compound, space group, system, functional, calculated bandgap [eV], experiment
monoclinic Pb3CdTe4, "C2/m, No. 12", "(100) surface plane, 7.3 Å thick film", HSE06@PBE, 0.77, -
β-Ge3N4, -, "(0001) surface plane, 7.7 Å thick film", DFT-LDA, 0.77, -
Sr2ZrTiO6, I4/m, "(100) surface, 5.6 Å film", GGA-PBEsol, 3.63, -
monoclinic ordered Hf0.25Zr0.25Ti0.5Si, "Pm, No. 6", -, WC, 0.00, -
rhombohedral Bi2Te3, "R-3m, No. 166", "two-dimensional (2D) nanosheet, 1-layer-thick film", r²SCAN+rVV10, 1.30, "Bi2Te3 (rhombohedral tetradymite, R-3m): band gap 0.14 eV (film, 10 layers, 300 K, ARPES)"
trigonal ordered In0.5Ga0.5Se, "P-3m1, No. 164", "two-dimensional (2D) nanosheet, 1-layer-thick film", HSE06@PBE, 2.35, -
triclinic ordered Sn0.75Si0.25SSe, "P1, No. 1", -, r2SCAN meta-GGA, 2.01, -
orthorhombic TiCrO4, "Cmmm, No. 65", "(100) surface plane, 12.7 Å thick film", GGA-PBEsol, 0.00, -
Na6CdCl8, Fm-3m, -, DFT-LDA, 3.80, -
tetragonal Tl2CdSnTe4, "I-42m, No. 121", "(100) surface plane, 4.3 Å thick film", PBE0@PBE, 1.87, -
orthorhombic Hg2GeO4, "Fddd, No. 70", -, HSE06@PBE, 1.95, -
anatase HfO2, "I41/amd, No. 141", "(001) surface plane, 5.2 Å thick film", HSE06@PBE, 5.40, "bulk HfO2 (monoclinic, P21/c): band gap 5.7 eV"